Simulation summary

When MgTe [F-43m] (-3% biaxial strain in the (111) plane, other dimensions held) is calculated with DD-r2SCANH, the computed band gap is 3.9 eV. In experiments on unstrained MgTe (F-43m), the band gap is 3.5 eV (quoted in the Experimental column of Table 1). We ran M06-SX on gallium mononitride (shear strain of +4.5% between the [0001] and [1-100] directions) and found that its computed band gap is 3.5 eV. In the lab, unstrained GaN (hexagonal, P63mc) shows a band gap of 3.5 eV (0 K). When NbV3Ni4 [I4mm] is calculated with DFT (PBEsol), the computed band gap is 0.0 eV. We ran DFT (PBEsol) on LuScIn2N4 [Cmmm] and found that its computed band gap is 0.2 eV. We ran hybrid DFT (HSE06) on ZrTi3C4 [Pmmm] and found that its computed band gap is 0.0 eV. When LaCo2As2 [Fmmm] is calculated with HSE12s, the computed band gap is 0.0 eV. We ran rVV10 on Pb2TiS3Se3 [P3m1] and found that its computed band gap is 0.0 eV. We ran hybrid DFT (HSE06) on TiCoIrAl [Pmmm] (at the lattice parameters of TiCoNiAl) and found that its computed band gap is 0.0 eV. When wurtzite BeO [P63mc] is calculated with hybrid DFT (HSE06), the computed band gap is 9.6 eV. In experiments on it, the band gap is 10.6 eV (wurtzite). We ran hybrid DFT (HSE06) on CoTeI [Pmmn] (at 1 GPa) and found that its computed band gap is 0.0 eV. We ran TPSS on Fe2PtPd [P4/mmm] (biaxial ε_∥ = +1.6%, (001) plane) and found that its computed band gap is 0.0 eV. We ran r2SCAN+rVV10 on Pb2Zn2Se3Te [R3m] (at the lattice parameters of Cd2Zn2Se3Te) and found that its computed band gap is 0.6 eV. We ran hybrid DFT (HSE06) on PdAuO2 [R-3m] (at the lattice parameters of PdGaO2) and found that its computed band gap is 0.0 eV. When TaNbRu3 [Cmcm] is calculated with hybrid DFT (HSE06), the computed band gap is 0.0 eV. We ran HSE12+SOC on Ba4SnSiS8 [Pm] and found that its computed band gap is 3.8 eV. When Ag2Cu2TiSe4 [I-42m] is calculated with hybrid DFT (HSE06), the computed band gap is 2.2 eV.